Simulation summary

Q: What does DFT-PBE give for the (100) surface of LiFeAs (lithium iron arsenide) (P4/nmm, no. 129) (3.8 Å slab)?
A: The magnetic moment is 0.71 μB per atom.

Q: What does DFT-PBE give for Cs2CaHgF6 (Fm-3m)?
A: The electron effective mass is 0.72 electron masses.

Task: estimate the DFT-PBEsol result for AlIn2P2Sb (Imm2, no. 44).
Answer: lowest optical phonon at the zone centre (negative if imaginary) 49.93 cm⁻¹

Task: estimate the DFT-PBE result for Co (Fm-3m).
Answer: density of states within about 0.2 eV of the Fermi level 1.120 states/eV per atom, mean Fermi velocity 3.812 10⁵ m/s, spin polarisation near the Fermi level -73.31 % and largest spin moment on one atom 1.673 μB
When Co (cubic close-packed (fcc), nanocrystalline, Fm-3m) is measured, the ordered moment is 1.8 μB (film, 21.6 nm, for Co, 300 K, SQUID magnetometry).

Q: What does DFT-PBEsol give for ordered AlP0.5Sb0.5 (P-4m2, no. 115)?
A: The calculated widest gap near the Fermi level is 0.538 eV and the calculated gap between filled and empty levels is 0.538 eV.

Q: What does DFT-PBE give for the (11-20) surface of CdHgSTe (P3m1, no. 156) (4.4 Å slab)?
A: The ionization energy is 5.54 eV.

Task: estimate the DFT-PBE result for the (10-10) surface of wurtzite aluminium antimonide (3.8 Å slab).
Answer: calculated band gap 1.81 eV
As measured, bulk AlSb (sphalerite, F-43m) has a band gap of 1.6 eV (298 K).

Task: estimate the HSE06@PBE result for a two-dimensional crystal of 1T-tin(IV) sulfide (N = 3 layers).
Answer: electron affinity 4.96 eV
Experiment gives SnS2 (P-3m1) an electron affinity of 4.16 eV (single crystal, 300 K, slight surface contamination, possible band bending, XPS and IPES).